DFT results

Within DFT-LDA, ZrHf2C3 in Cmmm (remark: doubtful: it includes the strain energy of another functional's geometry) is found to have an energy relative to the I4/mmm ordering of 0.184 meV/atom.

Within revPBE, ZnMg3Se4 in Cmmm (remark: doubtful: it includes the strain energy of another functional's geometry) is found to have a heat of formation of -1.0 eV per atom.

cubic BaCl2 was studied in GGA-PBEsol, where its volume equals 32 Å³/atom. As measured, BaCl2 (Fm-3m) has a volume of 32.95 Å³/atom (diffraction).

Cu2In2Se3S in C2 (+1.6% uniaxial strain along [010], other dimensions held) was studied in WC, where its energy relative to the unstrained structure equals 1.474 meV/atom and its uniaxial stress (tension positive) equals 1.221 GPa.